{"compound": "Ba₂CuWO₆", "space_group": "I4/mmm, #139", "method": "PBEsol", "cell volume per atom [Å³/atom]": 13, "experimental value": "Ba2CuWO6 (I4/m): volume = 13.37 Å³/atom (diffraction)"}
{"compound": "ordered Mg₀.₃₇₅Zn₀.₆₂₅O", "space_group": "P3m1, #156", "system": "P3m1 site ordering, fraction of unlike pairs = 12%", "method": "HSE03", "calculated bandgap energy [eV]": 2.6}
{"compound": "CdI2-type palladium ditelluride", "system": "-1% (0001) biaxial strain", "method": "r²SCAN", "density of electronic states g(E) within roughly 0.2 eV on either side of the Fermi level [states/eV per atom]": 0.456, "E_strain [meV per atom]": 1.992, "average in-plane stress (tensile positive) [GPa]": -1.292}
{"compound": "ZrV₂", "space_group": "I4/mmm, #139", "method": "PBEsol", "calculated bandgap energy [eV]": 0.0, "experimental value": "ZrV2 (Fd-3m): band gap = 0 eV (a metal, no gap)"}